crystal, symmetry, system, theory, remark, result, measured
SnSi5, Imm2, "(010) surface, 5.9 Å film, hydrogen-capped", PW91, -, electron affinity 3.3 eV, -
GeSiN₂O, Cc, -, PBE+D3(BJ), -, ΔE_f -1.1 eV per atom, -
MgV₂O₆ (magnesium metavanadate), C2/m, "neutral oxygen vacancy defect (3-fold site), 27-atom cell, from the pure elements", PBE, -, ΔE_f 4.3 eV, -
PbSn4Se5, I4/mmm, "(100) surface, 8.5 Å film", r2SCAN, -, theoretical minimum direct energy gap 1.026 eV, -
sinoite (disilicon dinitride oxide), -, "germanium at the silicon position, 1 in 12", HSE06@PBE, -, theoretical maximum bandgap in the neighbourhood of the Fermi energy 6.325 eV; theoretical gap between the highest occupied and lowest unoccupied levels 6.325 eV, -
YAlO₃ (yttrium monoaluminate), R-3c, "(11-20)-oriented surface, 10.6 Å film", PBE, -, average nearest-neighbour interatomic distance 1.952 Å; slab thickness between the outermost nuclei 9.873 Å; minimum nearest-neighbour distance 1.833 Å, -
zinc-blende CdS, F-43m, "(110) surface, 6.2 Å film", PBEsol, -, ionization potential (IP) 5.9 eV, "CdS (phase not stated): ionisation energy = 6.7 eV (single crystal, (110) face, 1x1 surface)"
BiTeI (bismuth tellurium iodide), P3m1, "sheet, 2 layers", HSEsol, -, theoretical bandgap energy 1.6 eV, "bulk BiTeI (trigonal polar layered, P3m1): band gap = 0.36 eV (optical spectroscopy)"
NiAl5, C2/m, "(100) surface, 20.0 Å film", LDA, -, work function 4.2 eV, -
beta-gallia, -, "neutral gallium vacancy defect (4-fold site), 30-atom cell", PBEsol, -, total magnetization of the cell 3 μB; highest spin magnetic moment among all atomic sites 0.614 μB, -
TiNb2Al9, C2/m, "neutral Nb vacancy, 36-atom cell", PBE, -, density of states within about 0.4 eV of the Fermi energy 0.304 states/eV per atom, -
(11-20) Li₂NbBiO₆ surface, R-3, 10.5 Å film, PBEsol, -, ionization potential (IP) 7.1 eV, -
NbWSe₄, P-6m2, "chlorine at the selenium position (next to 3 Nb), 1 in 16", r2SCAN, -, density of states within about 0.4 eV of the Fermi energy 0.290 states/eV per atom, -
(11-20) ordered PbS₀.₈Te₀.₂ surface, R-3m, 4.3 Å film, HSE03, -, ionization potential (IP) 5.1 eV, -
AgBiS, Pnma, "(010) surface, 6.6 Å film", PBE, -, average nearest-neighbour interatomic distance 2.474 Å; slab thickness between the outermost nuclei 4.640 Å; minimum nearest-neighbour distance 2.379 Å, -
TiSnSi₂O₈, Immm, "boron at the silicon position, 1 in 6", LDA, -, total magnetization of the cell 0.996 μB; highest spin magnetic moment among all atomic sites 0.512 μB, -
(110) CsCl-type AlRu surface, -, 6.3 Å film, PBE, doubtful: it includes the strain energy of another functional's geometry, surface formation energy 2.2 J/m², -
GaNbO₄ (gallium orthoniobate), C2/m, "(100)-oriented surface, 11.9 Å film", HSE06@PBE, -, theoretical minimum direct energy gap 5.441 eV, -
(110) ordered Sc₀.₅In₀.₅N surface, P4/mmm, 9.2 Å film, HSE03, -, ionization potential (IP) 4.2 eV, -
LiRuIn₂, Fm-3m, -, PET-MAD-S 1.6 (machine-learned potential), -, ΔE_f -0.2 eV per atom, -
Ge3Si3N8, Pm, "Al substituting for Ge (site 2 of 3), 1 in 6", PBEsol, doubtful, total magnetization of the cell 0.003 μB; highest spin magnetic moment among all atomic sites 0.001 μB, -
CdZnTe2, P3m1, -, HSE06@PBE, -, theoretical minimum direct energy gap 1.350 eV, -
(100) ordered AlP₀.₆As₀.₄ surface, Imm2, 3.9 Å film, HSEsol, -, theoretical minimum direct energy gap 2.859 eV, -
ordered AlSb₀.₅As₀.₅, P-4m2, "neutral antimony vacancy defect, 32-atom cell", PBE, -, mean outward relaxation of the nearest neighbours around the defect -0.449 Å; maximum atomic displacement in the host lattice 0.645 Å, -